With revPBE, we obtain for Cu2ScAlO4 (space group P-3m1) an average volume per atom of 12.0 Å3/atom.
With PBE, we obtain for Ta2NbCN2 (space group No. 6) (+1.5% uniaxial strain along [010]) an average volume per atom of 11.9 Å3/atom.
Calculations on InGaP2 (space group No. 115) (on the lattice of InGaAs2) with PBEsol yield a single-crystal elastic constant C33 of 79.78 GPa, a single-crystal elastic constant C44 of 44.12 GPa, a Poisson's ratio (Hill) of 0.163, a longitudinal sound speed in the polycrystalline material of 4.730 km s⁻¹, a S-wave velocity of the polycrystalline material of 3.002 km s⁻¹ and a θ_D from the mean sound velocity of 334.4 K.
Calculations on TaNbN2 (space group No. 44) with PBE yield a formation energy per atom of -1.16 eV atom⁻¹.
Experimentally, unstrained SiO2 (C2221) has a volume of 15.08 Å³/atom (diffraction). Calculations on orthorhombic tridymite (SiO2) (space group No. 20) (+1.5% uniaxial strain along [100]) with PBEsol yield an average volume per atom of 15.7 Å3/atom.
With PET-MAD-S 1.6 (machine-learned potential), we obtain for an ultrathin sheet of BiSbTe3 (+1% biaxial strain in its plane) a min. optical phonon freq. at Γ (imag. as negative) of 39.90 cm^-1.
Calculations on ZrS2 (space group P-3m1) with LDA yield an average volume per atom of 20.7 Å3/atom.
With PET-OMAD-S (machine-learned potential), we obtain for WTiO4 (space group I-4m2) an average volume per atom of 10.9 Å3/atom.
With PBE+D3(BJ), we obtain for AuInSSe (space group R3m) an electronic DOS in a window of about ±0.2 eV centered on the Fermi energy of 0.456 states/eV per atom and an average Fermi velocity of 5.613 10⁵ m/s.
With r2SCAN, we obtain for an ultrathin sheet of PbO (-1.2% uniaxial strain in its plane, at right angles to a shortest lattice vector) a harmonic mean of the directional hole effective masses of 1.530 m0, a strain energy per atom of 0.451 meV/atom and a uniaxial stress (tension positive) of -0.235 N/m.
Experiment gives Co (Fm-3m) a Debye temperature of 410 K (cubic). With PBEsol, we obtain for Co (space group Fm-3m) a θ_D from the mean sound velocity of 544.3 K.
Calculations on cubic antiperovskite Ca3SbN (+1% uniaxial strain along [110]) with HSE06@PBE yield a calculated minimum direct energy gap of 1.314 eV.
With PBE+D3(BJ), we obtain for NbPtSe4 (space group No. 10) (at 2 GPa) a length of lattice vector a of 5.502 angstrom, a b of 3.599 angstrom, a unit-cell parameter c of 6.194 angstrom, a density of 8.177 g/cm3, a mean NN distance of 2.546 angstrom and a minimum first-shell distance around Nb of 2.555 angstrom.
Calculations on YNbSe4 (space group No. 115) with PBE (remark: doubtful: it includes the strain energy of another functional's geometry) yield a formation energy per atom of -0.96 eV atom⁻¹.
Calculations on Ni6GeSi (space group No. 123) (-1% uniaxial strain along [001]) with r2SCAN yield a calculated E_g of 0.00 eV.
Calculations on Janus PtSSe (space group P3m1) with vdW-DF-cx yield a D(E_F) of 0.123 states/eV per atom, a G_H of 36.26 GPa, a Young's modulus (Voigt–Reuss–Hill average) of 89.15 GPa, a single-crystal elastic constant C11 of 193.8 GPa, a single-crystal elastic constant C12 of 64.90 GPa and a single-crystal elastic constant C13 of 37.99 GPa.